Simulation summary

Formula	Symmetry	System	Method	Remark	Average volume per atom [Å³ per atom]	experiment
tetragonal RhIrFeW	I-4m2, no. 119	-	HSE06	-	14.0	-
Hg2AgInSe4	I-42m	-	LAK	-	30.6	-
cubic InAg2Ta	F-43m, no. 216	-	PET-OMAD-S (machine-learned potential)	-	17.9	-
orthorhombic AlNaCs2Br3F3	Fmm2, no. 42	-	r2SCAN+D3(BJ)	-	26.8	-
hexagonal CuPtNb	P-6m2, no. 187	-	PBEsol	-	14.6	-
orthorhombic SiSSe	Ima2, no. 46	-	PET-OMAD-S+D3(BJ) (machine-learned potential)	doubtful: it relaxed to a cell whose proportions differ from the given one's by over 8%	23.6	-
rhombohedral GaLuB2O6	R-3, no. 148	-	r²SCAN	-	9.9	-
tetragonal Al2In3N5	I-4m2, no. 119	-	PBEsol	-	13.2	-
orthorhombic Ba4SeSH4	Cmmm, no. 65	-	PET-OMat-S+D3(BJ) (machine-learned potential)	-	23.2	-
triclinic GaPdTe4	P-1, no. 2	-	PBEsol	-	24.8	-
orthorhombic GaIn3SbAs3	Amm2, no. 38	-	PET-OMat-S (machine-learned potential)	-	29.7	-
SrPt4In	F-43m	-	r²SCAN	-	18.9	-
tetragonal CuSc2Mg2	I4/mmm, no. 139	-	LDA	-	19.2	-
cubic TaSc6SbO2	Fm-3m, no. 225	-	LDA	-	16.3	-
trigonal Zn2Rh3Sb	P-3m1, no. 164	-	PBEsol	-	14.3	-
Hf5Mg	P4/mmm	-	MACE-MPA-0 (machine-learned potential)	-	22.4	-
monoclinic AlIn3P4	Pm, no. 6	-	HSE06	-	24.3	-
orthorhombic Al3In2As3P2	Imm2, no. 44	-	r²SCAN	-	24.0	-
tetragonal HgCdTe2	I-42d, no. 122	-	PET-OMAD-S (machine-learned potential)	-	34.4	-
orthorhombic CrIrO4	Cmmm, no. 65	-	PBEsol	-	9.9	-
monoclinic Pb2SiGe3	Cm, no. 8	-	SOGGA	-	27.2	-
cubic RhRuMnGe	F-43m, no. 216	-	r²SCAN	-	13.6	-
lime (CaO)	-	-	PBEsol	-	13.5	volume = 13.95 Å³/atom (298 K, diffraction)
CrB-type NbB	-	+3% biaxial strain in the (010) plane	r²SCAN	-	12.0	unstrained NbB (Cmcm): volume = 11.39 Å³/atom (diffraction)